Computed values

Al1 C1 Ta3 in Cmcm; r²SCAN; theoretical density: 13.09 g/cm³; energy relative to competing phases: 35 meV/atom; cohesive energy: 7.49 eV/atom; electronic density of states at the Fermi level N(EF): 0.34 per eV per atom
Mo1 N4 Ti2 in Cmmm; r²SCAN; theoretical density: 5.56 g/cm³; cohesive energy: 6.02 eV/atom; electronic density of states at the Fermi level N(EF): 0.38 per eV per atom
Ag1 Au1 Hg2 S4 Se1 Si1 in P2_1; r²SCAN; calculated Eg: 1.3 eV
As1 Au1 K1 La1 in P4/mmm; r²SCAN+rVV10; shear modulus G: 21 GPa; E: 54 GPa
B1 Ni6 P2 in P-62m, (10-10) face; r²SCAN; r2SCAN energy change on adsorption of H2O without dissociation: -0.55 eV
O8 Si3 Sr2 in P2_1/c; PBE0; mean atomic volume: 15 Å³/atom
Fe2 N4 O13 in C2, (20-1) face; r²SCAN+U+rVV10; surface energy σ: 0.2 J/m^2
Al3 Cs3 Rb1 S8 Tl1 in Cc; HSE06; calculated smallest direct band-gap energy Eg,dir: 2.76 eV; calculated band gap including spin-orbit coupling: 2.75 eV
Br2 Cl4 K2 Pb1 Sn1 in P1, (100) face; r²SCAN+rVV10; surface energy σ: 0.2 J/m^2
Al4 Cd3 Se12 Zn4 in P1; r²SCAN; formation energy from the elements: -0.9 eV/atom
Zr3Ta2Ga3C in P63/mcm, (21-30) surface; PBEsol; surface energy σ: 2.2 J/m^2
CsNbTeO6 in Imma; HSE06; formation energy from the elements: -1.9 eV/atom
Ni10 Pb1 Te2 Zn8 in I4/mmm; r²SCAN; mean atomic volume: 14 Å³/atom
Pt2Ti13N12 in I4/mmm; r²SCAN; theoretical density: 6.92 g/cm³; energy relative to competing phases: 76 meV/atom; cohesive energy: 6.56 eV/atom; electronic density of states at the Fermi level N(EF): 0.43 per eV per atom
F8 Fe7 Mg4 O32 S8 V1 in P-1; r²SCAN+U; theoretical density: 3.33 g/cm³; energy relative to competing phases: 58 meV/atom
Bi4 O7 in P-1; r²SCAN+D4; mean atomic volume: 15 Å³/atom; vs experiment: volume 15.47 Å³/atom (diffraction)